Computed values

r2SCAN+rVV10 run on HfMo6S14I4Br2Cl6 [C2/m] finished: shear modulus = 9 GPa, Young's modulus = 25 GPa
DFT (r2SCAN) run on Tm2SiO5 [P-1] finished: bulk modulus = 151 GPa
an estimate of Ce³⁺'s light (PBEsol ΔSCF and a learned potential's force constants) run on BaInI3 [Pnma] finished: estimated Stokes shift of Ce³⁺ = 0.25 eV, estimated width of each of Ce³⁺'s two emission bands at 300 K = 189 meV
DFT (r2SCAN) run on Ga4(OH)8Cl3F [P1] finished: bulk modulus = 48 GPa
DFT (r2SCAN) run on RbZr2S4 [P21/m], (201) surface finished: surface energy = 0.4 J/m²
DFT (r2SCAN) run on (311)-oriented cubic Laves phase TaCr2 surface, treated as non-magnetic finished: work function = 4.3 eV
DFT (r2SCAN) run on niobium arsenide [I41md, no. 109] finished: net moment = 0.0 μB per atom
DFT (r2SCAN) run on Al1 La2 N3 Sr1 Th1 [I4mm, no. 107] finished: bulk modulus = 54 GPa
DFT (r2SCAN) run on EuY7Si7O24(PO4) [P1] finished: energy of formation = -3.4 eV per atom
r2SCAN+rVV10 run on O4 Pb1 Zn2 [P4122, no. 91] finished: bulk modulus = 151 GPa
hybrid DFT (HSE06) run on scheelite calcium tungstate finished: calculated band gap = 5.7 eV
DFT (r2SCAN) run on Ge1 O3 Zr1 [R-3, no. 148] finished: density = 4.27 g/cm³, cohesive energy = 6.17 eV/atom